Simulation summary

At the r2SCAN level, Sr3NiGa3 (C2/m) shows a formation energy of -0.40 eV/atom.

According to r2SCAN+rVV10, K2BaHgAs2 (Pmc21) has a colour CIELAB (L*) of 66, a colour CIELAB (a*) of 1, a colour CIELAB (b*) of 2 and a colour CIELAB (C*) of 3.

According to r2SCAN+rVV10, C8H14AgNO5S (P-1) has a field gradient Vzz (S) of -1.01 ×10²¹ V/m², a field gradient's asymmetry (S) of 0.36, a quadrupole coupling size (S) of 1.69 MHz and a highest NQR line (S) of 0.865 MHz.

According to r2SCAN, Hf3Ni4As4 (I-42m) has an electrons per atom (filled shells, Hf 5d) of 3.1, a band centre from the valence band top (filled shells, Hf 5d) of -3.06 eV, an electrons per atom (filled shells, Ni 3d) of 8.9, a band centre from the valence band top (filled shells, Ni 3d) of -2.23 eV, an electrons per atom (filled shells, As 4s) of 1.6 and a band centre from the valence band top (filled shells, As 4s) of -11.65 eV.

According to r2SCAN, SrMg6In2 (P4/mmm) has a reflectance (450 nm) of 74 %, a reflectance (550 nm) of 75 %, a reflectance (633 nm) of 75 % and a reflectance (650 nm) of 75 %.

At the r2SCAN level, Cs2Mg2W3O12 (P213) shows an electron density of states mass of 1.8 m_e, an effective density of conduction states at 300 K of 6.2e+19 per cm³, a distance to the next conduction band of 0.04 eV, a hole mass of 22 m_e, a hole density of states mass of 19 m_e and an effective density of valence states at 300 K of 2e+21 per cm³.

At the r2SCAN level, Ni8Sb (I4/mmm) shows a net magnetic moment of 0.42 μB/atom.

At the r2SCAN level, Ga3Sn2 (R-3m) shows a reflectance (450 nm) of 91 %, a reflectance (550 nm) of 91 %, a reflectance (633 nm) of 89 % and a reflectance (650 nm) of 89 %.

At the r2SCAN level, MgSO3 (P21/c) shows a volume of 12.0 Å³/atom.

At the r2SCAN level, Ag2InAl2 (P4/mbm) shows a plasma frequency of 6.49 eV, a rms Fermi velocity of 10.6 ×10⁵ m/s, a resistivity times mean free path of 12.7 ×10⁻¹⁶ Ω m², a lowest plasma frequency of 6.45 eV, a highest plasma frequency of 6.56 eV and a resistivity times mean free path along best axis of 11.7 ×10⁻¹⁶ Ω m².

According to r2SCAN+U shifted to the HSE06 gap, Mn2ZrGe4O12 (P4/nbm) has a refractive index at 589 nm (across c) of 1.89 and a refractive index at 589 nm (along c) of 1.90.

According to r2SCAN, copper iron tin sulphide (P-42m) has a log moment slope with log volume of 0.25 and a hydrostatic bulk modulus of 76.9 GPa.

According to r2SCAN+U+rVV10, FeBAs2O6 (C2/c) has an electrons per atom (filled shells, Fe 3d) of 5.7, a band centre from the valence band top (filled shells, Fe 3d) of -5.92 eV, an electrons per atom (filled shells, B 2p) of 1.0, a band centre from the valence band top (filled shells, B 2p) of -5.64 eV, an electrons per atom (filled shells, As 4s) of 1.4 and a band centre from the valence band top (filled shells, As 4s) of -7.13 eV.

At the r2SCAN + spin-orbit coupling level, LiScTiO4 (Imma) shows a valence spin splitting of 0.00 meV, a valence spin splitting coefficient α of 0.00 eV Å, a conduction spin splitting of 0.00 meV and a conduction spin splitting coefficient α of 0.00 eV Å.

At the r2SCAN level, Pt12InSn3 (P4/mmm) shows a mean Bader charge (Pt) of -0.41 e, a mean Bader charge (In) of 1.13 e and a mean Bader charge (Sn) of 1.25 e.

At the r2SCAN level, Ba2PtZn3Ga4 (P-4m2) shows a mean Bader basin volume (Ba) of 25.8 Å³, a mean Bader basin volume (Pt) of 25.8 Å³, a mean Bader basin volume (Zn) of 19.3 Å³ and a mean Bader basin volume (Ga) of 20.7 Å³.

According to HSE06, TaO2Cl (Cmcm) has a theoretical least direct gap of 3.60 eV, a theoretical band gap with spin-orbit coupling of 3.56 eV and a theoretical least direct gap with spin-orbit coupling of 3.56 eV.

According to r2SCAN, LiCePa2Se4 (P2/m) has a sizes of spin moments (with spin-orbit coupling, Ce) of 0.96 μB and a net spin moment (with spin-orbit coupling) of 2.34 μB per formula unit.

Experiment gives Sb2Te3 (R-3m) a shear modulus of 18 GPa (polycrystal, 300 K, resonant ultrasound), a Young's modulus of 45 GPa (polycrystal, 300 K, resonant ultrasound) and a density of 6.44 g/cm³ (298 K). Experiment gives Sb2Te3 (alpha, rhombohedral, R-3m) a bulk modulus of 36.1 GPa (powder, equation of state from earlier experiments). At the r2SCAN+rVV10 level, beta-diantimony tritelluride shows a shear modulus of 20.1 GPa, a Young's modulus of 52.4 GPa, a Poisson ratio of 0.31, a density of 6.55 g/cm³, a hydrostatic bulk modulus of 44.8 GPa and a universal anisotropy index of 11.

At the r2SCAN level, Nb3Cr8Al (P3m1) shows a magnetisation of 0.006 T and a spin polarisation at Fermi level of -4 %.

At the r2SCAN level, La3IrIn3Ge2 (P-62m) shows a colour CIELAB (L*) of 76, a colour CIELAB (a*) of 1, a colour CIELAB (b*) of -2 and a colour CIELAB (C*) of 3.

According to r2SCAN, Sc2Pd3Zn2 (C2/m) has a width of hyperbolic range of 0.00 eV and a mean interband ε2 from 800 to 2500 nm of 34.

At the r2SCAN level, BaCuF5 (Imma) shows a net magnetic moment of 0.00 μB/atom.

According to r2SCAN+U, TlUBr4 (C2/c) has a mean Bader charge (Tl) of 0.74 e, a mean Bader charge (U) of 1.93 e and a mean Bader charge (Br) of -0.67 e.